DFT results

| Crystal | Symmetry | System | Method | Remark | Result | observed |
|---|---|---|---|---|---|---|
| Sn2AsI | R-3m | at 1.5 GPa | DFT-PBE | doubtful | density of states within about 0.2 eV of the Fermi energy 0.132 states/eV per atom | - |
| Ga3AlN4 | C2/m | - | DFT-r2SCAN | doubtful | directional harmonic mean hole mass ⟨1/m_h*⟩⁻¹ 0.791 m₀ | - |
| AlBN2 | P-4m2 | - | DFT (LDA) | - | calculated energy gap 3.0 eV | - |
| TiSSe | P-3m1 | uniaxial [1-100] strain of +1% | PBE+D3(BJ) | - | volume 19 Å³/atom | - |
| Ga5AlP2As4 | R3 | at 4 GPa | HSE06@PBE | - | calculated energy gap 1.8 eV | - |
| AlN | P63/mmc | started as NiAs type | DFT-r2SCAN | - | aggregate shear-wave velocity V_S 6.952 km s⁻¹; Debye temperature derived from elastic moduli 1122 K | AlN (P63mc): transverse speed of sound = 6.4 km/s (from the single-crystal elastic constants); AlN (hexagonal, P63mc): Debye temperature = 950 K (from elastic constants, from polycrystalline elastic constants) |
| K2CdZnAs2 | P-6m2 | - | DFT-PBEsol | - | cell length a 4.369 Å; c 10.08 Å; density 4.045 g/cm3; average nearest-neighbor distance ⟨d_NN⟩ 2.859 Å | - |
| GeSSe | Cc | - | DFT-PBEsol | - | volume 25 Å³/atom | - |
| Ni3S2 | R32 | +3% biaxial strain in the (0001) plane, other dimensions held | DFT-PBE | - | average nearest-neighbor distance ⟨d_NN⟩ 2.290 Å; shortest Ni nearest-neighbour distance 2.290 Å; d_max from Ni to its first coordination shell 2.602 Å | - |
| trigonal Te | P3221 | - | DFT-PBE | without LO-TO splitting | highest-frequency Γ mode without LO–TO splitting 128 cm^-1 | highest zone-centre phonon = 142 cm⁻¹ (crystalline tellurium, Raman scattering) |
| Mg3SnZn2O6 | Cm | - | DFT-PBEsol | - | avg. NN distance at the Sn site (4 neighbors) 2.207 Å | - |
| SrBaPb2S6 | I-42m | - | PBE+D3(BJ) | doubtful: it includes the strain energy of another functional's geometry | E_f -1.1 eV/atom | - |
| fluorite-type CoSi2 | Fm-3m | uniaxial [110] strain of -1.5% | DFT (LDA) | without LO-TO splitting | highest-frequency Γ mode without LO–TO splitting 356 cm^-1 | - |
| La2FeAlO6 | R-3 | -1.5% biaxial strain in the (0001) plane | SevenNet-l3i5 (machine-learned potential) | - | volume 11 Å³/atom | - |
| CaAl2HfO6 | I-42m | - | DFT-PBEsol | - | directional harmonic mean hole mass ⟨1/m_h*⟩⁻¹ 0.999 m₀ | - |
| TiTaC | R3m | - | DFT-PBE | - | E_f -0.6 eV/atom | - |